We ran DFT (r2SCAN) on tetragonal Nb-Rh-Cu compound NbRh2Cu [P4/mmm, tetragonal] and found that its ab-plane electron-phonon resistivity at 300 K is 11.44 uOhm cm, its ρph(300 K) along c is 13.91 uOhm cm, its total EPC strength λ is 0.169 and its mean free path le of conduction electrons at 300 K is 21.44 nm.
We ran r2SCAN+rVV10 on trigonal titanium tin platinum selenide TiSnPtSe6 [P312, trigonal] (remark: without LO-TO splitting) and found that its highest optical phonon frequency at Γ is 239 cm-1.
We ran PBE0 on orthorhombic Mg3Hf2ZrIr3Al3 [Imm2, orthorhombic] and found that its B0 is 158 GPa.
When rhombohedral KNbO3 (+0.8% (11-20) biaxial strain) is calculated with AM05, the calculated min. direct gap is 2.940 eV.
When Ba2IrZnO6 [Fm-3m] (+2% biaxial strain in the (001) plane, other dimensions held) is calculated with PET-OMat-S (machine-learned potential) (remark: not the ground state; without LO-TO splitting), the highest optical phonon frequency at Γ is 670 cm-1.
When Zn8SSe7 [P3m1] is calculated with DFT (r2SCAN), the crystal density is 5.144 g/cm^3, the average nearest-neighbor distance is 2.429 Å, the lattice parameter along the a axis is 3.976 Å, the unit-cell parameter c is 26.12 Å and the average distance from the Zn site to its 4 nearest neighbors is 2.440 Å.
When orthorhombic Mg-Pt compound MgPt5 [Cmmm, orthorhombic] (ε_[100] = +0.75%, uniaxial) is calculated with DFT-PBEsol, the density of states within about 0.2 eV of the Fermi energy is 0.791 states/eV per atom, the total energy per atom referenced to zero strain is 0.460 meV atom⁻¹ and the axial stress under uniaxial loading (tensile positive) is 1.458 GPa.
When AuF2 [Cmce] is calculated with vdW-DF2, the calculated energy band gap is 0.00 eV.
When hexagonal lanthanum copper oxide LaCuO2 [P63/mmc, hexagonal] is calculated with rev-vdW-DF2 (remark: doubtful: it includes the strain energy of another functional's geometry), the formation energy per atom is -2.49 eV per atom.
We ran DFT-PBEsol on orthorhombic SiGe [I212121, orthorhombic] and found that its vt (polycrystal) is 3.791 km/s and its Debye temperature ΘD from the average sound velocity is 450.4 K.
We ran BLYP+D3(BJ) on orthorhombic Se [Cmcm, orthorhombic] (remark: doubtful: it relaxed to a cell whose proportions differ from the given one's by over 8%) and found that its cell volume per atom is 28.5 Å³ per atom. As measured, Se (P21/c) has a volume of 29.25 Å³/atom (150 K, diffraction).
We ran DFT (r2SCAN) on monoclinic MgYCuAsP [Cm, monoclinic] and found that its ω_max(Γ) of the simulation cell is 352.7 cm-1 and its mixing energy relative to MgYCuP2 and MgYCuAs2 in the P3m1 structure is 3.148 meV atom⁻¹.
We ran HSE06+BSE on trigonal H2As2ZrO6 [P-3m1, trigonal] and found that its binding energy of the lowest Q = 0 exciton is 1.023 eV and its refractive index at 589 nm including excitonic effects is 1.890.
We ran AM05 on monoclinic lutetium titanium oxide Lu2TiO5 [C2/c, monoclinic] and found that its calculated energy band gap is 2.96 eV.
We ran HSE06+BSE on rhombohedral potassium copper bismuth chloride KCu2BiCl6 [R-3, rhombohedral] and found that its binding energy of the lowest Q = 0 exciton is 0.947 eV and its energy of the first bright exciton is 2.513 eV.
When tetragonal Ag-Y compound Ag5Y [P4/mmm, tetragonal] is calculated with DFT-PBEsol, the formation energy per atom is -0.11 eV per atom.